First-principles data

[PET-OMAD-S (machine-learned potential)] Ag3Au5Sn (#44): ΔEf = -0.1 eV/atom
[DFT (r2SCAN)] CuNb6P2 (#189): ΔEf = -0.5 eV/atom
[r2SCAN+rVV10] AuNiSn6 (#148): ΔEf = 0.0 eV/atom
[AM05] cubic cesium silver iron chloride (remark: not the ground state; doubtful: it includes the strain energy of another functional's geometry): ΔEf = -1.3 eV/atom
[DFT-LDA] AgAuCd4Ga2O8 (#5) (remark: doubtful: it includes the strain energy of another functional's geometry): ΔEf = -1.1 eV/atom
[r2SCAN+SOC] Cu4Ge2SSeTe4 (#8) (remark: doubtful: it includes the strain energy of another functional's geometry): ΔEf = -0.2 eV/atom
[DFT (PBEsol)] MgNiSc (#123): ΔEf = -0.2 eV/atom
[DFT (r2SCAN)] GdF3 (Pnma): ΔEf = -4.4 eV/atom; vs lab value: formation enthalpy -1699 kJ/mol (298.15 K, calorimetry)
[PET-MAD-S 1.6 (machine-learned potential)] SnGe4Se4Te (R3m): ΔEf = -0.2 eV/atom
[DFT (r2SCAN)] Co2Cs4F2SSe3 (#8): ΔEf = -1.3 eV/atom
[DFT (r2SCAN)] MgCdSn2F12 (I4/mmm): ΔEf = -2.6 eV/atom
[DFT (PBEsol)] AgAsS (#62): ΔEf = -0.1 eV/atom